First-principles data

zinc-blende GaSb (F-43m) | BLYP | elastic constant C33: 61.1 GPa | elastic constant C44: 32.9 GPa | elastic constant C66: 32.9 GPa; vs experiment: C44 43.2 GPa (ZnS type, single crystal, adiabatic)
sodium bromate (NaBrO3) (P2_13) | optB88-vdW | elastic constant C33: 64.7 GPa | elastic constant C44: 17.4 GPa | elastic constant C66: 17.4 GPa; vs experiment: C44 15.1 GPa (single crystal, 298 K, ultrasonic)
rock-salt rubidium fluoride | r2SCAN meta-GGA | elastic constant C33: 64.8 GPa | elastic constant C44: 9.2 GPa | elastic constant C66: 9.2 GPa; vs experiment: C44 9.3 GPa (NaCl type, single crystal, 298 K)
RhSb3 (Im-3) | MS2 | elastic constant C33: 195 GPa | elastic constant C44: 50.3 GPa | elastic constant C66: 50.3 GPa
AuGa2 (Fm-3m) | revTPSS | elastic constant C33: 103 GPa | elastic constant C44: 23.7 GPa | elastic constant C66: 23.7 GPa
hauerite (MnS2) (Pa-3) | BEEF-vdW | elastic constant C33: 99.5 GPa | elastic constant C44: 33.3 GPa | elastic constant C66: 33.3 GPa
antifluorite magnesium germanide | OFR2 | elastic constant C33: 123 GPa | elastic constant C44: 48.8 GPa | elastic constant C66: 48.8 GPa; vs experiment: C44 46.5 GPa (sound velocities)
calcite CaCO3 (R-3c) | r2SCANh | elastic constant C33: 90.7 GPa | elastic constant C44: 36.5 GPa | elastic constant C66: 47.7 GPa; vs experiment: C33 84 GPa (calcite), C44 32.69 GPa (calcite, single crystal, 300 K), C66 43.7 GPa (calcite, single crystal)
hexagonal magnesium diboride | revPBE+D3 | elastic constant C33: 280 GPa | elastic constant C44: 88.5 GPa | elastic constant C66: 199 GPa
hcp Cd (P63/mmc) | r2SCAN+D3 | elastic constant C33: 47.9 GPa | elastic constant C44: 20.0 GPa | elastic constant C66: 43.2 GPa; vs experiment: C33 51.22 GPa (hcp, single crystal, 300 K, adiabatic), C44 18.5 GPa (hcp, single crystal), C66 36.5 GPa (hexagonal, single crystal)
ytterbium titanate (Yb2Ti2O7) (Fd-3m) | PBE+D3 | elastic constant C33: 323 GPa | elastic constant C44: 91.8 GPa | elastic constant C66: 91.8 GPa
Ti3GeC2 (P6_3/mmc) | r2SCAN+D3 | elastic constant C33: 365 GPa | elastic constant C44: 148 GPa | elastic constant C66: 144 GPa
calcium fluoride (CaF2) (Fm-3m) | DFT-LDA | elastic constant C33: 186 GPa | elastic constant C44: 38.8 GPa | elastic constant C66: 38.8 GPa; vs experiment: C44 33.8 GPa (single crystal, 295.5 K), C66 33.8 GPa (fluorite, single crystal)
BaTiSi3O9 (P-6c2) | B3LYP | elastic constant C33: 220 GPa | elastic constant C44: 59.2 GPa | elastic constant C66: 63.1 GPa
CsSCN (Pnma) | optB88-vdW | elastic constant C33: 32.5 GPa | elastic constant C44: 2.8 GPa | elastic constant C66: 3.9 GPa
orthorhombic LaGaO3 (Pnma) | MS2 | elastic constant C33: 323 GPa | elastic constant C44: 95.9 GPa | elastic constant C66: 94.4 GPa
B20 iron monosilicide | optB86b-vdW | elastic constant C33: 391 GPa | elastic constant C44: 158 GPa | elastic constant C66: 158 GPa; vs experiment: C44 139.2 GPa (single crystal, 6.5 K, ultrasonic pulse-echo)
hcp Sc (P63/mmc) | BEEF-vdW | elastic constant C33: 78.5 GPa | elastic constant C44: 34.2 GPa | elastic constant C66: 29.3 GPa; vs experiment: C33 107 GPa (hexagonal, single crystal, 298 K), C44 27.7 GPa (single crystal), C66 26.8 GPa (hcp, single crystal, 298 K)
CsCl-type TmZn | r2SCANh | elastic constant C33: 110 GPa | elastic constant C44: 59.9 GPa | elastic constant C66: 59.9 GPa; vs experiment: C44 52.2 GPa (300 K)
fcc Ca (Fm-3m) | r2SCAN0 | elastic constant C33: 24.2 GPa | elastic constant C44: 20.0 GPa | elastic constant C66: 20.0 GPa; vs experiment: C44 14 GPa (single crystal)
lanthanum hexaboride (LaB6) (Pm-3m) | B3LYP | elastic constant C33: 470 GPa | elastic constant C44: 87.6 GPa | elastic constant C66: 87.6 GPa; vs experiment: C44 84 GPa (single crystal, 200 K, ultrasonic)
half-Heusler titanium nickel tin | HSEsol | elastic constant C33: 266 GPa | elastic constant C44: 79.1 GPa | elastic constant C66: 79.1 GPa
BaMnF4 (Cmc21) | r2SCAN+U | elastic constant C33: 68.7 GPa | elastic constant C44: 21.4 GPa | elastic constant C66: 23.3 GPa
gadolinium gallium garnet (Gd3Ga5O12) (Ia-3d) | r2SCAN+rVV10 | elastic constant C33: 291 GPa | elastic constant C44: 89.1 GPa | elastic constant C66: 89.1 GPa; vs experiment: C44 90.4 GPa (garnet)